Calculated properties

| Compound | Space group | Case | experiment | Functional | Remark | Highest Γ-point phonon frequency [cm-1] |
|---|---|---|---|---|---|---|
| RbS$_{3}$Cl | R3m, rhombohedral | - | - | DFT-PBEsol | without LO-TO splitting | 527 |
| cobalt zirconium silicide (Co$_{2}$ZrSi$_{2}$) | I4/mmm, tetragonal | at 20 GPa | - | PET-OMAD-S (machine-learned potential) | without LO-TO splitting | 595 |
| wurtzite cadmium telluride | - | - | CdTe (F-43m): highest zone-centre phonon = 141 cm⁻¹ (Raman scattering) | DFT-PBEsol | without LO-TO splitting | 145 |
| AuAg$_{2}$In intermetallic | P3m1, trigonal | - | - | SevenNet-0 (machine-learned potential) | without LO-TO splitting | 146 |
| α-zirconium | - | - | - | DFT-r2SCAN | without LO-TO splitting | 145 |
| tetragonal lead titanium oxide | - | at 4 GPa | PbTiO3 (tetragonal, P4mm) at ambient pressure: highest zone-centre phonon = 794 cm⁻¹ (single crystal, A1(LO3) mode, Raman) | DFT-PBEsol | without LO-TO splitting | 602 |
| cadmoselite (cadmium selenide) | - | at 4 GPa | - | DFT-PBEsol | without LO-TO splitting | 206 |
| ZrAg2Cd | Fm-3m | - | - | DFT-PBEsol | without LO-TO splitting | 171 |
| Ti$_{3}$SiCN$_{3}$ | P4mm, tetragonal | - | - | SevenNet-l3i5 (machine-learned potential) | without LO-TO splitting | 764 |
| Mo$_{3}$Ni intermetallic | Pm$\bar{3}$m, cubic | - | - | MACE-MPA-0 (machine-learned potential) | without LO-TO splitting | 203 |
| ZrPtGe | F-43m | - | - | PW91 | without LO-TO splitting | 201 |
| B19 IrMo | - | - | - | DFT-PBEsol | without LO-TO splitting | 227 |
| Ti$_{2}$AlCu intermetallic | P4mm, tetragonal | - | - | PET-OMat-S (machine-learned potential) | without LO-TO splitting | 286 |
| cubic Ca$_{3}$PCl$_{3}$ | - | - | - | DFT-PBEsol | without LO-TO splitting | 277 |
| tin silicide (SnSi$_{5}$) | I$\bar{4}$m2, tetragonal | - | - | GFN1-xTB (tight binding) | without LO-TO splitting | 455 |
| TaNbP2 | P4/mmm | - | - | DFT-PBEsol | without LO-TO splitting | 356 |
| ZrNi2Al | Fm-3m | - | - | DFT-PBEsol | without LO-TO splitting | 289 |
| fluorite-type nickel disilicide | - | at 8 GPa | - | GFN1-xTB (tight binding) | without LO-TO splitting | 247 |
| zinc-blende ZnSe | - | +2.4% biaxial strain parallel to (001), zero out-of-plane strain | unstrained ZnSe (zinc blende, F-43m): highest zone-centre phonon = 205 cm⁻¹ (powder, 300 K, Raman scattering) | DFT-PBE | without LO-TO splitting | 200 |
| hexagonal yttrium disilicide | - | - | - | DFT-PBEsol | without LO-TO splitting | 418 |
| In$_{2}$PAs | R$\bar{3}$m, rhombohedral | - | - | MACE-MPA-0 (machine-learned potential) | without LO-TO splitting | 187 |
| griceite (lithium fluoride) | - | - | highest zone-centre phonon = 305.2 cm⁻¹ | PET-OMAD-S (machine-learned potential) | without LO-TO splitting | 288 |
| Mg3Sb2 | P-3m1 | +3% biaxial strain in the (0001) plane | - | DFT-PBEsol | without LO-TO splitting | 232 |
| GaBP$_{2}$ | P3m1, trigonal | - | - | DFT-PBEsol | without LO-TO splitting | 707 |